Simulation summary

Task: estimate the LDA result for TaVN2 in P-6.
Answer: cell volume per atom 10.0 Å³ per atom

Task: estimate the PW91 result for Co2GeSi in P21.
Answer: cell volume per atom 11.7 Å³ per atom

Q: What does GGA-PBE give for AlTaO4 in P-4m2?
A: The cell volume per atom is 10.0 Å³ per atom.
Measurements on AlTaO4 (C2/m) find a volume of 11.73 Å³/atom (diffraction).

Q: What does GGA-PBE give for CrVSe4 in Imma (under 2 GPa)?
A: The cell volume per atom is 19.8 Å³ per atom.

Q: What does rev-vdW-DF2 give for Ge2SbGaTe5 in P3m1 (ordered P3m1 structure with 40% unlike-atom pairs)?
A: The cell volume per atom is 28.6 Å³ per atom.

Task: estimate the PET-OMat-S (machine-learned potential) result for ScAlN2 in R-3m.
Answer: cell volume per atom 10.0 Å³ per atom

Task: estimate the MACE-MPA-0+D3(BJ) (machine-learned potential) result for MgZnSi2O6 in C2/c.
Answer: cell volume per atom 11.1 Å³ per atom

Q: What does GGA-PBEsol give for Ba2FeSnO6 in P4/mmm?
A: The cell volume per atom is 13.1 Å³ per atom.

Q: What does SevenNet-l3i5 (machine-learned potential) give for In2AlBN4 in Pm?
A: The cell volume per atom is 11.8 Å³ per atom.

Task: estimate the LDA result for face-centered cubic Ta.
Answer: cell volume per atom 17.7 Å³ per atom
In the lab, Ta (P-421m) shows a volume of 18.34 Å³/atom (diffraction).

Task: estimate the GGA-PBE result for Zn2Pb in Fd-3m.
Answer: cell volume per atom 21.1 Å³ per atom

Task: estimate the GGA-PBEsol result for Ga3AlN3P in Cm (uniaxial [001] strain of -3%).
Answer: cell volume per atom 12.9 Å³ per atom

Q: What does GGA-PBEsol give for L12 AuPd3?
A: The cell volume per atom is 15.1 Å³ per atom.

Q: What does GGA-PBEsol give for RbKCa2F6 in Fm-3m?
A: The cell volume per atom is 17.3 Å³ per atom.

Task: estimate the GGA-PBE result for TaNbCN in Cm.
Answer: cell volume per atom 11.2 Å³ per atom

Q: What does r²SCAN give for CsCu2Cl3 in Cmcm (+3% (001) biaxial strain)?
A: The cell volume per atom is 27.2 Å³ per atom.
In the lab, unstrained CsCu2Cl3 (Cmcm) shows a volume of 26.35 Å³/atom (diffraction).

Q: What does PBE+D3 give for InGaS2 in R3m?
A: The cell volume per atom is 24.2 Å³ per atom.

Task: estimate the LDA result for CdSe in Fm-3m.
Answer: cell volume per atom 21.7 Å³ per atom
Experiment gives CdSe (P63mc) a volume of 28.05 Å³/atom (diffraction).

Q: What does GGA-PBE give for TiV2NbO8 in C2/m?
A: The cell volume per atom is 10.8 Å³ per atom.

Q: What does GGA-PBEsol give for Sr2PtSO6 in C2/m?
A: The cell volume per atom is 14.0 Å³ per atom.

Task: estimate the GGA-PBEsol result for fcc Rh.
Answer: cell volume per atom 13.4 Å³ per atom
Measurements on it find a volume of 13.75 Å³/atom (diffraction).

Task: estimate the r2SCAN+D3(BJ)-ATM result for HfTaS3Se in P3m1 (-2.25% uniaxial strain along [1-100]).
Answer: cell volume per atom 21.4 Å³ per atom

Q: What does PET-OMAD-S (machine-learned potential) give for Zr5CN4 in R-3m?
A: The cell volume per atom is 12.0 Å³ per atom.

Q: What does SevenNet-0 (machine-learned potential) give for CdZnS2 in P3m1 (ordered P3m1 structure with 50% unlike-atom pairs)?
A: The cell volume per atom is 23.1 Å³ per atom.